First-principles data

In the lab, Bi (R-3m) shows a volume of 34.99 Å³/atom (4 K, diffraction). PET-OMat-S (machine-learned potential) predicts that Bi-I has an atomic volume of 36.7 Å^3/atom.
In the lab, SrGeO3 (C2/c) shows a volume of 15.91 Å³/atom (293 K, diffraction). r²SCAN gives SrGeO3 (R32) an atomic volume of 12.7 Å^3/atom.
In the lab, Ga2O3 (C2/m) shows a volume of 10.44 Å³/atom (273 K, diffraction). r²SCAN predicts that alpha-Ga2O3 (R-3c) has an atomic volume of 9.7 Å^3/atom.
MACE-MPA-0+D3(BJ) (machine-learned potential) predicts that KLiNb2O6 (R3) has an atomic volume of 12.7 Å^3/atom.
MACE-MPA-0 (machine-learned potential) gives Hf2CSi (Imm2) an atomic volume of 14.3 Å^3/atom.
GFN1-xTB (tight binding) predicts that AlInGa4P4As2 (Cm) (+2% biaxial strain in the (100) plane) has an atomic volume of 23.6 Å^3/atom.
GGA-PBEsol predicts that Al3Cu (Pm-3m) has an atomic volume of 14.8 Å^3/atom.
Experimentally, unstrained BaTiO3 (P4mm) has a volume of 12.86 Å³/atom (diffraction). PBE+U predicts that tetragonal BaTiO3 (P4mm) (+1.6% biaxial strain in the (100) plane) has an atomic volume of 13.7 Å^3/atom.
Experimentally, FeSb2O4 (P42/mbc) has a volume of 15.58 Å³/atom (diffraction). GGA-PBE gives schafarzikite (FeSb2O4) an atomic volume of 16.0 Å^3/atom.
PBEsol+U gives LuScAl2O6 (P4/mmm) an atomic volume of 9.5 Å^3/atom.
GGA-PBE predicts that InAlSb2 (R3m) (-1% uniaxial strain along [0001]) has an atomic volume of 33.0 Å^3/atom.
LDA predicts that BiAs3SeTe5 (Cm) has an atomic volume of 28.0 Å^3/atom.